Compound  Space group  Case  Theory  Remark  Result  expt.
TiV4W  F-43m, cubic  Cr replacing W (Cr_W), site fraction 1/4  DFT (PBEsol)  -  energy of substitution 1.07 eV  -
TiSnS3Se(110)  Imm2, orthorhombic  t_film = 15.1 Å  HSE06 hybrid DFT  -  computed Eg 1.15 eV  -
Sr3Ta2TiO9  P-3m1, trigonal  -  PBEsol+DMFT  -  largest lasting magnetic moment of any d shell in the paramagnetic regime 0.268 μB; maximum instantaneous local moment of a d shell 1.346 μB  -
CaLa2CoO6  R-3, rhombohedral  neutral vacant La site (VLa), 30-atom supercell, elemental reference states  r²SCAN+rVV10  doubtful: it includes the strain energy of another functional's geometry  E_f 11.50 eV  -
Ti2Ge  P63/mmc  (11-20) surface, 13.4 Å film  r²SCAN+D3(BJ)+SOC  -  surface energy σ 2.20 J/m²  -
Cd2GeSe4  I-4, tetragonal  P replacing Se (PSe), site fraction 1/20  HSE06 hybrid DFT  -  cell length a 5.746 Å; lattice parameter c 11.63 Å; average distance from the dopant site to its 3 nearest neighbors 2.478 Å; ΔV/V (per-atom volumes) -0.007 %  -
PtNb2S6  C2/m, monoclinic  free-standing 2D crystal, 1L  DFT-LDA  -  work function φ 5.86 eV  -
BiSbSe2Te  P21/m, monoclinic  free-standing 2D crystal, 1L  rVV10  -  computed minimum direct energy gap 1.057 eV  bulk BiSbSe2Te (alloy, R-3m): band gap = 0.16 eV (300 K, onset of infrared transmittance)
LaPd2F8  C2/m, monoclinic  Ag replacing Pd (AgPd), site fraction 1/6  mBEEF  doubtful: it includes the strain energy of another functional's geometry  energy of substitution 1.07 eV  -
GeSi13  P1  neutral Ge-on-Si antisite (site 4 of 7), 42-atom cell  HSE06 hybrid DFT  -  computed largest gap near EF 1.131 eV; computed HOMO-LUMO energy gap ΔEHL 1.131 eV  -
Mg5Rh4Ga2  P-1, triclinic  neutral vacant Ga site (VGa), 33-atom supercell, elemental reference states  r2SCAN meta-GGA  -  E_f 2.77 eV  -
V3Mn2Al2  R-3m, rhombohedral  neutral Mn on the Al site (Mn_Al), 28 atoms/cell  r2SCAN meta-GGA  doubtful: the result may have an error that comes from the set-up or the analysis  mean outward NN displacement Δr around the defect -0.001 Å  -
CsMgBr3  P63/mmc  neutral Mg vacancy, 30-atom cell, from the pure elements  GAM  -  E_f 5.24 eV  -
KLaSSe  R3m, rhombohedral  -  r2SCAN meta-GGA  -  electron band mass 0.68 m0  -
ZrTi5C6  P-3m1  B substituting for C (site 1 of 3), 1 in 24  HSEsol  -  DOS within ~0.4 eV of EF 0.115 states/eV per atom  -
W3MoS2Te6  Pmm2, orthorhombic  Sc replacing W (ScW) (site 3 of 3), site fraction 1/6  DFT-LDA  doubtful: it includes the strain energy of another functional's geometry  energy of substitution -0.83 eV  -
Ga3Al2B3P8  P222  -  MACE-MPA-0 (machine-learned potential)  -  formation energy from the elements -0.25 eV/atom  -
Nb6RhAu  Pm-3, cubic  -  PBEsol+DMFT  -  largest lasting magnetic moment of any d shell in the paramagnetic regime 0.126 μB; maximum instantaneous local moment of a d shell 1.745 μB  -
CsCl2  I4/mmm, tetragonal  Ba replacing Cs (BaCs), site fraction 1/10  DFT (PBEsol)  -  net spin magnetic moment per cell 1 μB; maximum atom-resolved spin moment 0.418 μB  -
full-Heusler Sr2AuBi(110)  -  t_film = 5.6 Å  HSE06 hybrid DFT  -  mean distance to the closest neighbouring atom 3.246 Å; z_max − z_min of the slab's atomic positions 2.966 Å; shortest interatomic contact 3.179 Å  -
Sc5GaN6  C2/m  (010) surface, 14.1 Å film  DFT-LDA  -  electron affinity (EA) 3.34 eV  -
WV2O6  P42/mnm  (001) surface, 12.9 Å film  DFT (PBEsol)  -  work function φ 3.76 eV  -
Be2Zn2Te3S  Cm  -  BEEF-vdW  -  hole effective mass (harmonic mean over directions) 0.279 m0; energy relative to the composition-weighted average of BeZnTe2 and BeZnS2 in their R3m forms 86.71 meV atom⁻¹  -
SnTe2  P63mc, hexagonal  I replacing Te (ITe) (site 1 of 2), site fraction 1/16  DFT-LDA  doubtful: it includes the strain energy of another functional's geometry  energy of substitution -0.81 eV  -